Computed values

Crystal  Space group  System  experiment  Method  Remark  Result
(11-20) Ga₃Al₂P₂As₃ surface  R3m, #160  6.0 Å thick layer  -  PBE+D3  -  electron affinity 4.95 eV
ordered Hf₀.₂₅Zr₀.₇₅O₂  Pmm2, #25  neutral point defect V_O (site 4 of 6), 24-atom cell, chemical potentials of the pure elements  -  LDA  doubtful: it includes the strain energy of another functional's geometry  formation energy 6.66 eV
Ge₅Si  I-4m2, #119  -  -  PBE  -  theoretical gap between filled and empty levels 0.140 eV
Zr₃C₂N  P6₃22, #182  -  -  optB86b-vdW  doubtful: it includes the strain energy of another functional's geometry  energy of mixing from ZrN and ZrC in the P63/mmc structure 18.00 meV/atom
manganese telluride (MnTe)  P-3m1, #164  point defect Zn_Mn, biaxial ε_∥ = -3% on (0001), doping level 1/18  -  PBEsol  -  density of states within about 0.4 eV of the Fermi level 0.210 states/eV per atom; spin polarisation near the Fermi level 1.81 %; net spin moment of the cell 4.929 μB; largest spin moment on one atom 4.088 μB
NiAs-type CrTe  -  -  saturation moment per atom = 1.2 μB  PBEsol  -  net magnetic moment 1.80 μB/atom
ordered Ga₀.₅Al₀.₅P  P-4m2, #115  neutral point defect V_Al, 32-atom cell, chemical potentials of the pure elements  -  PBEsol  -  formation energy 4.97 eV
yttrium scandium aluminum nitride (Y₂Sc₃AlN₆)  C2/m, #12  neutral point defect V_N (site 1 of 2), 36-atom cell, chemical potentials of the pure elements  -  MACE-MPA-0+D3(BJ) (machine-learned potential)  -  formation energy 3.00 eV
PtNiSi2  Pmn21  (100) surface, 7.0 Å film  -  PBE  doubtful: it includes the strain energy of another functional's geometry  surface energy 1.60 J/m2
Sr2ZrTiO6  I4/m  (100) surface, 8.4 Å film  -  PBE  -  theoretical band gap 2.99 eV
intermetallic CoAl₂  P-3m1, #164  -  -  PBEsol  -  volume 13.3 Å³/atom
osmium selenide (OsSe₂)  Pa-3, #205  (001) slab, 8.9 Å thick layer  -  PET-OMAD-S (machine-learned potential)  -  surface energy 1.23 J/m2
ordered In₀.₅Al₀.₅N  I-42d, #122  neutral point defect Al_In, 32 atoms per supercell  In0.5Al0.5N (alloy, wurtzite, P63mc): optical gap = 2.56 eV (film, sputtered on sapphire, degenerate n-type 10^20-10^21 cm-3, Burstein-Moss shifted)  LAK  -  theoretical widest gap near the Fermi level 2.336 eV; theoretical gap between filled and empty levels 2.336 eV
TeSe₅  P1, #1  neutral point defect Seᵢ, tellurium-rich, 30 atoms/cell  -  PET-OMat-S (machine-learned potential)  -  formation energy 0.63 eV
niccolite (NiAs)  -  (11-20) slab, 7.2 Å thick layer  -  vdW-DF-C09  -  work function 4.85 eV
dhcp Al  -  neutral point defect V_Al (site 1 of 2), 36-atom cell, chemical potentials of the pure elements  -  AM05  doubtful: it includes the strain energy of another functional's geometry  formation energy 0.97 eV
1T-SnSe₂  P-3m1, #164  isolated sheet, 2-layer  -  LDA  -  hole mass (harmonic mean over directions) 0.313 m_e
SbVSe4  P-6m2  under +2% of biaxial strain in the (0001) plane (on the ordered crystal's own axes)  -  rev-vdW-DF2  -  density of states within about 0.4 eV of the Fermi level 0.583 states/eV per atom; spin polarisation near the Fermi level -7.33 %; largest spin moment on one atom 0.989 μB
(11-20) Ca₂PI surface  R-3m, #166  17.2 Å thick layer  -  PBE  -  theoretical band gap 1.45 eV
wakefieldite (YVO₄)  -  point defect Cd_Y, x_Cd = 25%  -  PBE0  -  theoretical gap between filled and empty levels 0.000 eV; largest spin moment on one atom 0.138 μB
PbMnCl₂I₂  P2/m, #10  -  -  MACE-MPA-0+D3(BJ) (machine-learned potential)  -  volume 32.3 Å³/atom
WMoSe₂Te₂  P-6m2, #187  neutral point defect Liᵢ, 24 atoms per supercell  -  PBE  doubtful  net spin moment of the cell 0.246 μB; largest spin moment on one atom 0.070 μB
ordered AlSe₀.₅S₀.₅  R3m, #160  isolated sheet, 1 ML  -  r2SCAN+D3(BJ)  doubtful: it includes the strain energy of another functional's geometry  formation energy -0.88 eV/atom
Bi₄Sb₂Te₉  C2/m, #12  isolated sheet, 1 ML  -  LDA  -  theoretical smallest direct gap 1.094 eV
(10-10) hexagonal close-packed Y surface  -  6.2 Å thick layer  Y (P63/mmc): work function = 3.1 eV (photoelectric measurement)  PBEsol  -  work function 3.27 eV
InBAs2  P3m1  neutral O interstitial, 36-atom cell  -  PBE+D3  -  density of states within about 0.4 eV of the Fermi level 0.172 states/eV per atom
potassium lithium niobium oxide (KLiNb₂O₆)  R3, #146  -  -  PBE  -  formation energy -2.54 eV/atom
gallium antimonide (GaSb)  I-4m2, #119  neutral point defect V_Sb, 32-atom supercell at +3% equibiaxial strain parallel to (001), Ga-rich growth conditions  -  PBE  doubtful: it includes the strain energy of another functional's geometry  formation energy 2.30 eV
niobium tin sulfide (NbSnS₄)  P2/m, #10  neutral point defect Sᵢ, 24-atom cell, chemical potentials of the pure elements  -  PBE  doubtful: it includes the strain energy of another functional's geometry  formation energy 1.59 eV
1T-SnSSe  -  isolated sheet, 4-layer  -  PBE+D3  doubtful  ionization energy 6.38 eV
MnPSe₃  C2/m, #12  -  -  r2SCAN+rVV10  not the ground state  net magnetic moment 1.00 μB/atom
(100) ordered PtGe₀.₅Si₀.₅ surface  Pmma, #51  7.3 Å thick layer  -  vdW-DF-C09  -  work function 4.99 eV